## Pt3Rb2S4 (space group No. 69), Bi-for-S substitution, 1 in every 16 substituted
DD-RSH-CAM results
calculated widest gap near the Fermi level: 1.522 eV
net spin moment of the cell: 1 μB
largest spin moment on one atom: 0.182 μB

## Mg2Hg4Se3Te3 (space group P1)
HSE06 results
calculated widest gap near the Fermi level: 0.479 eV
calculated gap between filled and empty levels: 0.479 eV

## Y3BiO6 (space group R-3)
rVV10 results
calculated widest gap near the Fermi level: 2.745 eV
calculated gap between filled and empty levels: 2.745 eV

## Ge7S3Se2Te2 (space group Cm)
HSE06 results
calculated widest gap near the Fermi level: 0.452 eV
calculated gap between filled and empty levels: 0.452 eV

## ferroelectric LiNbO3, Pb-for-Nb substitution, 1 in every 8 substituted
DSH results
calculated widest gap near the Fermi level: 3.332 eV
calculated gap between filled and empty levels: 0.000 eV
net spin moment of the cell: 1 μB
largest spin moment on one atom: 0.294 μB
measured: undoped LiNbO3 (trigonal, R3c): band gap 4.0 eV

## Br5Cs2ITh (space group No. 107)
PBEsol results
calculated widest gap near the Fermi level: 3.632 eV
calculated gap between filled and empty levels: 3.632 eV

## O5Ta2 (space group No. 59), Cr-for-Ta substitution, doped with 12.5% chromium
GW (G0W0 from r2SCAN) results
calculated widest gap near the Fermi level: 2.745 eV
calculated gap between filled and empty levels: 2.745 eV
measured: undoped O5Ta2 (phase not stated): band gap 4.0 eV (approximate)

## BaMoO4 (space group No. 15)
DD-r2SCANH results
calculated widest gap near the Fermi level: 6.839 eV
calculated gap between filled and empty levels: 6.839 eV
measured: BaMoO4 (scheelite, I41/a): optical gap 4.47 eV (powder, ball-milled 30 min at 850 rpm, crystallite size 27 nm, UV-Vis absorption)

## Ca2H4Pd (space group No. 139), Cu-for-Pd substitution, 1 in every 5 substituted
HSE06 results
calculated widest gap near the Fermi level: 0.797 eV
calculated gap between filled and empty levels: 0.000 eV

## MgS5TeZn5 (space group No. 156)
HSE06 results
calculated widest gap near the Fermi level: 1.280 eV
calculated gap between filled and empty levels: 1.280 eV

## In3GaP4 (space group R3m), neutral Ga vacancy (site 1 of 2), 48-atom cell
PBEsol results
calculated widest gap near the Fermi level: 0.234 eV
calculated gap between filled and empty levels: 0.000 eV
measured: In0.75Ga0.25P (P63mc): band gap 1.6 eV (nanostructure, 10 K, photoluminescence assigned to band-to-band emission)

## MoS3TeW (space group No. 160)
r2SCAN+rVV10 results
calculated widest gap near the Fermi level: 0.509 eV
calculated gap between filled and empty levels: 0.509 eV

## SeTeZn2 (space group No. 160), neutral vacant Te site (site 1 of 4), supercell size: 48 atoms
r2SCAN results
calculated widest gap near the Fermi level: 0.987 eV
calculated gap between filled and empty levels: 0.987 eV
measured: undoped ZnSe0.5Te0.5 (alloy, F-43m): band gap 2.3 eV

## Al3Ga2N5 (space group No. 160)
PBEsol results
calculated widest gap near the Fermi level: 2.804 eV
calculated gap between filled and empty levels: 2.804 eV
measured: Al3Ga2N5 (alloy, P63mc): band gap 5.0 eV (film, 10 K, band-edge photoluminescence peak)

## B2CsO6Ta (space group No. 31), Hf-for-Ta substitution, 1 in every 4 substituted
PBEsol0 results
calculated widest gap near the Fermi level: 3.424 eV
calculated gap between filled and empty levels: 2.712 eV
net spin moment of the cell: 1 μB
largest spin moment on one atom: 0.815 μB

## Ba2CdSb2 (space group No. 36)
r2SCAN results
calculated widest gap near the Fermi level: 0.814 eV
calculated gap between filled and empty levels: 0.814 eV

## CdHg2SSe2 (space group No. 8), Te-for-S substitution, 1 in every 6 substituted
HSE06 results
calculated widest gap near the Fermi level: 0.503 eV
calculated gap between filled and empty levels: 0.503 eV

## BaF5Y (space group No. 15), Cd-for-Y substitution, 1 in every 4 substituted
PBE0 results
calculated widest gap near the Fermi level: 5.201 eV
calculated gap between filled and empty levels: 3.767 eV
net spin moment of the cell: 1 μB
largest spin moment on one atom: 0.498 μB

## Cd5STe4 (space group No. 8), Se-for-Te substitution (site 4 of 4), 1 in every 12 substituted
RS-DDH results
calculated widest gap near the Fermi level: 1.282 eV
calculated gap between filled and empty levels: 1.282 eV

## Br2ClIn (space group No. 5)
HSE06+D3(BJ) results
calculated widest gap near the Fermi level: 3.872 eV
calculated gap between filled and empty levels: 3.872 eV

## GeSi4Sn5 (space group No. 8)
r2SCAN50 results
calculated widest gap near the Fermi level: 2.486 eV
calculated gap between filled and empty levels: 2.486 eV

## ScAsO3 (space group R3m), Si substituting for As, 1 in 7
DSH results
calculated widest gap near the Fermi level: 4.196 eV
calculated gap between filled and empty levels: 4.196 eV
net spin moment of the cell: 1 μB
largest spin moment on one atom: 0.302 μB

## V2Si2O7 (space group C2/m), In substituting for Si, 1 in 6
PBEsol results
remark: doubtful
calculated widest gap near the Fermi level: 0.221 eV

## H6K2O6Pb (space group No. 148), Se-for-O substitution, 1 in every 24 substituted
LMBJ results
remark: doubtful
calculated widest gap near the Fermi level: 3.428 eV

## BFKO4P (space group No. 9), Ga-for-B substitution, 1 in every 6 substituted
HSE06 results
calculated widest gap near the Fermi level: 7.327 eV
calculated gap between filled and empty levels: 7.327 eV

## Sr2B2S5 (space group P1), Sb substituting for S (site 5 of 5), 1 in 20
r2SCAN results
calculated widest gap near the Fermi level: 1.116 eV
calculated gap between filled and empty levels: 1.116 eV

## Bi2O5Te (space group No. 39), Al-for-Te substitution, 1 in every 4 substituted
HSE06+D3(BJ) results
calculated widest gap near the Fermi level: 1.611 eV
calculated gap between filled and empty levels: 1.498 eV
net spin moment of the cell: 1 μB
largest spin moment on one atom: 0.227 μB
measured: undoped Bi2O5Te (Aem2): band gap 3.21 eV

## MgSe2TeZn2 (space group No. 156), neutral vacant Te site (next to 4 Zn), supercell size: 48 atoms
PBEsol+D3 results
calculated widest gap near the Fermi level: 0.446 eV
calculated gap between filled and empty levels: 0.446 eV

## Cd6SSe7Zn2 (space group No. 156), neutral vacant Se site (site 4 of 7), supercell size: 48 atoms
HSE06 results
calculated widest gap near the Fermi level: 1.768 eV
calculated gap between filled and empty levels: 1.768 eV

## Bi2O2Te (space group I4/mmm), Be substituting for Bi, 1 in 10
HSE06 results
calculated widest gap near the Fermi level: 0.282 eV
calculated gap between filled and empty levels: 0.000 eV

## Ba2BiO6Ta (space group No. 148), Mo-for-Bi substitution, 1 in every 4 substituted
TASK results
calculated widest gap near the Fermi level: 2.469 eV
calculated gap between filled and empty levels: 2.469 eV
measured: Ba2BiO6Ta (R-3): band gap 3.2 eV (film, 40 nm, optical absorption)

## β-MgMoO4 (space group No. 12), Si-for-Mg substitution (site 2 of 2), 1 in every 4 substituted
r2SCAN results
calculated widest gap near the Fermi level: 2.781 eV
calculated gap between filled and empty levels: 0.016 eV
measured: undoped MgMoO4 (C2/m): band gap 4.97 eV (single crystal, optical absorption edge)